Computed values

Calculations on CdInMg (F4̄3m) with r2SCAN yield a volume of 25.0 A^3/atom.
With PET-OMAD-S (machine-learned potential), we obtain for Mg4Cu4SnSb3 (P-43m) a volume of 19.4 A^3/atom.
With PET-OMAD-S (machine-learned potential), we obtain for AsCdGeP (I2₁2₁2₁) a volume of 23.5 A^3/atom.
Calculations on NbRb₃Se₄ (I4̄3m) with LDA yield a volume of 32.1 A^3/atom.
With PBEsol, we obtain for AuSn (I4/mmm) a volume of 22.5 A^3/atom. In experiments on AuSn (P63/mmc), the volume is 22.35 Å³/atom (diffraction).
With r2SCAN, we obtain for Ti2NbTa3N6 (R3) a volume of 10.5 A^3/atom.
Calculations on Au₇Cu (Fmmm) with r2SCAN yield a volume of 16.9 A^3/atom.
With PET-MAD-S 1.6 (machine-learned potential), we obtain for ordered Ta₀.₅Nb₀.₅Al₂ (F4̄3m) a volume of 15.5 A^3/atom.
Calculations on Cu₂GaNiPt₂ (P2/m) with PBEsol yield a volume of 12.8 A^3/atom.
Calculations on BiInO₆SbSc (R3) (at 8 GPa) with r2SCAN yield a volume of 13.2 A^3/atom.
With PBEsol+D3, we obtain for MgSn₅ (P6̄m2) a volume of 24.8 A^3/atom.
Calculations on CoFeNi (Imm2) with r2SCAN yield a volume of 11.1 A^3/atom.
Calculations on AuBa (P6₃/mmc) with PET-OMAD-S (machine-learned potential) yield a volume of 38.8 A^3/atom. In the lab, AuBa (Pnma) shows a volume of 32.83 Å³/atom (diffraction).
With PBEsol, we obtain for SrPbF6 (R-3m) a volume of 14.4 A^3/atom. In experiments on SrPbF6 (P42/mmc), the volume is 15.20 Å³/atom (diffraction).
Calculations on GeSi₂ (P3m1) (+1.2% uniaxial strain along [0001]) with Tersoff (force field) yield a volume of 21.0 A^3/atom.
With WC, we obtain for orthorhombic RuTe₂ a volume of 22.5 A^3/atom. Experiment gives RuTe2 (Pnnm) a volume of 22.66 Å³/atom (diffraction).
Calculations on CGeSi₆ (Pm) with HSE06 yield a volume of 17.6 A^3/atom.
With r2SCAN, we obtain for Mo5Pt (Cmmm) a volume of 15.6 A^3/atom.
With r2SCAN+D3(BJ)+SOC, we obtain for Bi₂O₇Sr₂ (Imma) (-2.4% uniaxial strain along [001]) a volume of 14.8 A^3/atom.
With r2SCAN+SOC, we obtain for IrMgSc₂ (Fm3̄m) a volume of 18.5 A^3/atom.
With LDA, we obtain for PbSb₄SnZn₂ (I4̄) (at 3 GPa) a volume of 29.8 A^3/atom.
With r2SCAN, we obtain for Au₂MnSe₄Zr (Fmm2) a volume of 26.4 A^3/atom.
Calculations on MgAl2O4 spinel (Fd-3m) with B1WC yield a volume of 9.3 A^3/atom. In experiments on it, the volume is 9.42 Å³/atom (diffraction).
Calculations on ordered Fe₂As₀.₅P₀.₅ (Imma) with r2SCAN (remark: not the ground state) yield a volume of 12.4 A^3/atom.